When CsSr4Pt2Ag2 in Immm, #71 is calculated with PBE, the calculated band gap is 0.00 eV.
We ran r2SCAN on the point defect H_i in Re2Ir2B5 in P63/mmc, #194 and found that its binding energy of one added H atom is -0.84 eV, its volume that one added H atom takes up is 2.9 Å³ and its change of the cell's net moment with one H atom added is 0.00 μB.
When BaRu2Sb2 in I4/mmm, #139 is calculated with r²SCAN+rVV10, the energy of formation is -0.52 eV/atom.
When YSbSe in Imm2, #44 (nonmagnetic calculation) is calculated with r²SCAN+rVV10, the volume is 25.2 Å³/atom.
We ran r2SCAN on Tc2Al2GeSi in Pc, #7 and found that its net moment is 0.00 μB/atom.
When 11 µm of 3C-SiC, doped to 7e15 cm⁻³ is calculated with VASP (PBE) (remark: an upper limit), the log10 of the tunnelling current at breakdown is -20 A/cm².
We ran r2SCAN on LaPt3 in Pm-3m, #221 and found that its energy of formation is -0.88 eV/atom.
When thorium nitride iodide in P4/nmm, #129 is calculated with r²SCAN+rVV10, the net moment is 0.00 μB/atom.
When VNi2Pd4Pt3 in P2/m, #10 is calculated with r2SCAN, the energy of formation is -0.18 eV/atom.
When LiMgCl3 in P-31m is calculated with DD-RSH-CAM, the calculated band gap by DD-RSH-CAM is 9.02 eV.
When GaN: GaN with 2 C and 1 Si added, and 1 Ga and 1 N removed, in charge state +2, structure dee611 is calculated with our DFT code (PBEsol), the energy from the start is -1.40 eV.
When La2CdSe4 in I-42d, #122 is calculated with r²SCAN+rVV10, the density is 6.42 g/cm³, the energy above competing phases is 74 meV/atom and the cohesive energy is 4.76 eV/atom. When La2CdSe4 (Th3P4 type, I-43d) is measured, the density is 6.63 g/cm³.
We ran r²SCAN+U ΔSCF estimate on potassium bromide in Pm-3m, #221 and found that its estimated depth of Eu²⁺'s 5d level below the conduction band is 1.40 eV.
We ran r²SCAN+rVV10 on Ra3ScPo2S3 in Fmm2, #42 (remark: the magnetic order is undecided) and found that its lead of parallel spins over the best other order is -1 meV per magnetic atom.
We ran r²SCAN+rVV10 on the (001) surface of K2Ti2As2H in I4/mmm and found that its surface energy is 0.16 J/m2.
We ran PBEsol ΔSCF, scaled to measurement on LaYF6 in P-6, #174 and found that its estimated energy of Ce³⁺'s lowest 4f-5d absorption is 5.14 eV.
When the (101) surface of Ti5Te2S2 in C2/m is calculated with learned potential, on a structure that it relaxed and DFT didn't, the adsorption energy of H by a learned potential, which relaxed the structure is -0.45 eV, the adsorption energy of S by a learned potential, which relaxed the structure is -1.33 eV and the adsorption energy of H less that of S by a learned potential, which relaxed the structure is 0.88 eV.
We ran PET-MAD, on a structure that it relaxed and DFT didn't on an Ir2In2B(100) slab in Immm, #71 and found that its adsorption energy of H by a learned potential, which relaxed the structure is -0.10 eV, its adsorption energy of S by a learned potential, which relaxed the structure is -1.15 eV and its adsorption energy of H less that of S by a learned potential, which relaxed the structure is 1.05 eV.
We ran HSE06 on TlSc2PS2 in P-3m1, #164 and found that its calculated band gap is 0.65 eV.
We ran r2SCAN on the (10-10) surface of La3CuSnS7 in P63 and found that its surface energy is 0.60 J/m2.
When PdIn in Pm-3m is calculated with PBE, the energy of formation is -0.49 eV/atom. In the lab, it shows a formation enthalpy of -122.8 kJ/mol (powder, 320 K, liquid-tin solution calorimetry).
When KAg3S2 in C2/m, #12 (element: Ag, temperature: 600, vacancies: 0) is calculated with PET-MAD, by classical dynamics, the activation energy of Ag's diffusion in the perfect crystal, in dynamics under a universal potential is 1.02 eV.
When TiC/HfO2 (1.8 nm)/SiO2 (0.74 nm) with 1 Sc in the cap plane and 3 N in the oxygen plane is calculated with our DFT code (LDA), the threshold voltage is 0.330 V, the channel charge is 5.32 10¹²/cm², the effective work function is 4.54 eV and the work of separation is 9.06 J/m².
We ran r2SCAN on L21 Cu2MnIn and found that its net moment is 1.00 μB/atom. In experiments on Cu2MnIn (Fm-3m), the saturation moment per atom is 1.01 μB (L2_1 (Heusler), per Mn atom, from saturation magnetisation at 0 K, magnetic measurements).